Crystal	Symmetry	Case	Functional	Remark	Result	experiment
4H-tin(IV) sulfide	-	substitutional Li impurity at the Sn site, 1 out of 8	HSE06	-	calculated largest spacing between adjacent energy levels near the Fermi level 0.639 eV; calculated highest occupied to lowest unoccupied eigenvalue gap 0.000 eV; net spin magnetic moment per cell 3 μ_B; largest atomic spin magnetic moment 0.320 μ_B	undoped SnS2 (4-layer polytype, P63mc): band gap 2.22 eV (optical absorption)
PtNi2Cu5	I4/mmm	-	PBEsol	-	formation energy from the elements -0.03 eV/atom	-
Al7P6As	Imm2	Si substituting for Al (site 1 of 4), 1 in 14	PBEsol	-	substitution energy 1.59 eV	-
orthorhombic Mg₂GeO₄ (magnesium orthogermanate)	Pbam	(110) surface, t_film = 8.9 Å	LAK	-	E_vac − E_CBM 3.31 eV	-
triclinic ordered W₀.₅Mo₄.₅Ge₂Si	P1	neutral W on the Mo site (site 2 of 8), 32-atom supercell	PBEsol	-	DOS near EF (about ±0.4 eV) 0.638 states/eV per atom	-
orthorhombic RhAsTe	Pca2₁	-	BEEF-vdW	doubtful: it includes the strain energy of another functional's geometry	formation energy from the elements -0.41 eV/atom	-
(11-20) rhombohedral In₅N₄P surface	R3m	t_film = 5.4 Å	HSE12	-	E_vac − E_CBM 4.30 eV	-
rhombohedral BaCu₄As₂	R-3m	-	PET-OMAD-S (machine-learned potential)	-	atomic volume 17.4 A^3/atom	volume 18.09 Å³/atom (diffraction)
triclinic Cd₃Tl₂Sb₃	P-1	substitutional Pb impurity at the Sb site (next to 3 Cd and 1 Sb), 1 out of 12	HSE06	doubtful: it includes the strain energy of another functional's geometry	substitution energy 0.88 eV	-
hexagonal InBi₂	P6/mmm	-	r2SCAN	-	atomic volume 31.3 A^3/atom	-
orthorhombic Pb₅SnS₃Se₃	Pmm2	-	r2SCAN	-	lattice constant a 4.269 angstrom; unit cell dimension b 6.074 angstrom; lattice constant c 12.91 angstrom	-
K₂N₂Cl	-	(010) film, thickness t ≈ 8 Å (ordered-cell indices), Rb substitution at the outermost K sites	r2SCAN	-	WF 1.33 eV	-
orthorhombic Au₄CdSb₃	Cmmm	-	SOGGA	-	DOS near EF (about ±0.4 eV) 0.469 states/eV per atom	-
monoclinic Cd₅HgO₆	C2/m	substitutional Au impurity at the Cd site (site 2 of 3), 1 out of 15	r2SCAN	-	substitution energy 3.32 eV	-
A15 V₃Au	-	substitutional Y impurity at the Au site, 1 out of 8	HSE06	-	substitution energy 3.12 eV	-
orthorhombic Mg₅Sn₂	Ibam	-	BLYP	doubtful: it includes the strain energy of another functional's geometry	formation energy from the elements -0.08 eV/atom	-
monoclinic MnAl₅	P2₁/m	neutral vacancy on the Al sublattice (site 4 of 4), supercell of 36 atoms, under aluminum-rich conditions	SevenNet-l3i5 (machine-learned potential)	doubtful: it relaxed to a cell whose proportions differ from the given one's by over 8%	ΔEf 1.28 eV	-
tetragonal CoNiMn₂	P4/mmm	-	AM05	-	DOS near EF (about ±0.4 eV) 0.844 states/eV per atom; spin polarisation of the electronic states near the Fermi level 36.17 %; largest atomic spin magnetic moment 3.142 μ_B	-
wurtzite-stannite Cu₂HgGeS₄	-	-	HSE06	-	calculated largest spacing between adjacent energy levels near the Fermi level 1.228 eV; calculated highest occupied to lowest unoccupied eigenvalue gap 1.228 eV	band gap 1.6 eV (high-temperature orthorhombic)
monoclinic Sn₂S₃ (ditin trisulfide)	C2/m	-	r2SCAN+rVV10	-	atomic volume 23.0 A^3/atom	Sn2S3 (Pnma): volume 23.34 Å³/atom (diffraction)
orthorhombic In₅Ga₂P₅As₂	Imm2	neutral vacancy on the In sublattice (site 4 of 5), 28-atom supercell	HSE06	-	calculated largest spacing between adjacent energy levels near the Fermi level 0.900 eV; calculated highest occupied to lowest unoccupied eigenvalue gap 0.000 eV	-
La8AgCu2	C2/m	(010) surface, 7.7 Å film	HISS	-	WF 2.94 eV	-
Ag5Al	Cmmm	(010) surface, 12.1 Å film	PET-MAD-S 1.6 (machine-learned potential)	-	E_surf 1.01 J m-2	-
monoclinic TlAsP₂Se₆	P2₁	-	PBEsol	-	electron band mass 0.35 m_0	-
Ge₆SnSe₈	-	neutral Sn on the Se site (next to 2 Ge and 1 Sn) in a sheet, 30-atom supercell	LDA	-	E_vac − E_CBM 4.76 eV	-
tetragonal Ca₂MgNi₄Sb₃	P-4m2	neutral Ni on the Sb site (4-fold site), vs. pure elements, 30 atoms/cell	PBEsol	-	ΔEf 2.45 eV	-
(100) monoclinic ordered Rb₀.₅K₀.₅SbS₂ surface	C2	t_film = 19.0 Å	TASK	-	E_vac − E_CBM 2.25 eV	-
(100) tetragonal TaPd surface	P4/nmm	t_film = 4.9 Å	MS1	-	calculated energy band gap 0.00 eV	-
cubic Nb₁₅Ru	Pm-3m	-	TM	-	DOS near EF (about ±0.4 eV) 1.247 states/eV per atom	-
rhombohedral Y₈CGe₃Te₄	R-3m	neutral Y interstitial, vs. pure elements, 32 atoms/cell	MACE-MPA-0 (machine-learned potential)	-	ΔEf 1.88 eV	-
(110) tetragonal Mg₃RhCu₂ surface	P4/mmm	t_film = 8.9 Å	rev-vdW-DF2	doubtful	DOS near EF (about ±0.2 eV) 0.638 states/eV per atom	-
monoclinic Cs₂BeO₂	C2/m	neutral vacancy on the O sublattice (next to 2 Be), vs. pure elements, 30 atoms/cell	PBEsol	-	ΔEf 5.80 eV	-